First-principles data

With MS0, we obtain for Sc4Pd4SnPb (space group P4/m) a mean atomic volume of 19.2 Å^3/atom.

With GGA-PBEsol, we obtain for BaPd2Ge (space group R-3m) a mean atomic volume of 22.7 Å^3/atom.

Calculations on Fe2Ni3Cu (space group P4/mmm) with EAM (force field) yield a mean atomic volume of 11.4 Å^3/atom.

Calculations on Zr2Pt2AlBi (space group I-42d) with r²SCAN yield a mean atomic volume of 21.5 Å^3/atom.

In experiments on AuGa (Pnma), the volume is 17.14 Å³/atom (diffraction). Calculations on AuGa (space group Pnma) with PET-MAD-S 1.6 (machine-learned potential) yield a mean atomic volume of 17.8 Å^3/atom.

Calculations on BaAuAs (space group Cmcm) with r²SCAN yield a mean atomic volume of 27.5 Å^3/atom.

Calculations on Pd5NiGeSi2 (space group Amm2) with GGA-PBEsol yield a mean atomic volume of 13.7 Å^3/atom.

With GGA-PBEsol, we obtain for RhPt2Cu5 (space group I4/mmm) a mean atomic volume of 12.7 Å^3/atom.